Computed values

| Crystal | Space group | Case | experiment | Method | Remark | Result |
|---|---|---|---|---|---|---|
| AlCuTl | Fmmm, orthorhombic | - | - | PET-MAD-S 1.6 (machine-learned potential) | doubtful: it relaxed to a cell whose proportions differ from the given one's by over 8% | E_f 0.14 eV/atom |
| RbSn2P3O12 | R-3 | -0.8% uniaxial strain along [0001] | - | r2SCAN | - | calculated band gap 4.59 eV |
| HLi | Fm-3m, cubic | +1% (001) biaxial strain | - | MACE-MPA-0 (machine-learned potential) | - | E_strain 0.462 meV per atom; ⟨σ_∥⟩ (tension positive) 0.906 GPa |
| Ag2InNi | P3m1, trigonal | at a pressure of 8 GPa | - | RPBE | - | density of electronic states g(E) within roughly 0.2 eV on either side of the Fermi level 0.564 states/eV per atom; mean carrier speed at the Fermi energy 5.345 10⁵ m/s |
| Be2ZnH6 | C222 | - | - | HSE06@PBE | - | calculated lowest direct band-gap energy E_dir 6.765 eV |
| 3R-WS2 | R3m | - | volume = 17.74 Å³/atom (diffraction) | rev-vdW-DF2 | - | volume 18.0 Å³ per atom |
| STeZn2 | R3m, rhombohedral | - | - | Stillinger-Weber (force field) | - | bulk elastic modulus 95 GPa |
| GeMg2O6Sn | Cm, monoclinic | +0.8% (100) biaxial strain | - | rigid-ion Morse (force field) | - | volume 12.0 Å³ per atom |